fcc copper (at 6 GPa) was studied in DFT (PBEsol), where its cell volume per atom equals 11.0 Å^3/atom. In experiments on Cu (Fm-3m) at ambient pressure, the volume is 11.83 Å³/atom (diffraction). Within DFT (PBEsol), Al2PSb [R3m] is found to have a cell volume per atom of 24.6 Å^3/atom. Within CHGNet 0.3.0 (machine-learned potential), Ca<sub>2</sub>SbVO<sub>6</sub> [P2<sub>1</sub>/c, No. 14] is found to have a cell volume per atom of 12.2 Å^3/atom. Within DFT (PBEsol), GeSiO<sub>4</sub> [Immm, No. 71] is found to have a cell volume per atom of 8.7 Å^3/atom. GeSi<sub>2</sub>O<sub>6</sub> [C2, No. 5] was studied in PET-OMAD-S (machine-learned potential), where its cell volume per atom equals 13.1 Å^3/atom. Within DFT (PBEsol), bcc indium is found to have a cell volume per atom of 25.7 Å^3/atom. In the lab, In (I4/mmm) shows a volume of 25.49 Å³/atom (diffraction). ScGaAlN<sub>3</sub> [Imm2, No. 44] was studied in DFT-LDA, where its cell volume per atom equals 9.5 Å^3/atom. Within MACE-MPA-0 (machine-learned potential), BaSrIrO<sub>4</sub> [I4mm, No. 107] (ε_[100] = -1.5%, uniaxial) is found to have a cell volume per atom of 15.0 Å^3/atom. WMoN<sub>2</sub> [P-3m1, No. 164] was studied in SevenNet-l3i5 (machine-learned potential), where its cell volume per atom equals 10.3 Å^3/atom. Within r2SCAN meta-GGA, ZrBeSi [P6<sub>3</sub>/mmc, No. 194] (+0.75% (10-10) biaxial strain) is found to have a cell volume per atom of 14.7 Å^3/atom. GaAlP<sub>2</sub> [P3m1, No. 156] (ε_[11-20] = -0.75%, uniaxial) was studied in GFN1-xTB (tight binding), where its cell volume per atom equals 21.9 Å^3/atom. Within DFT (PBE), CoWP [Pnma] (+1.5% biaxial strain in the (001) plane) is found to have a cell volume per atom of 12.4 Å^3/atom.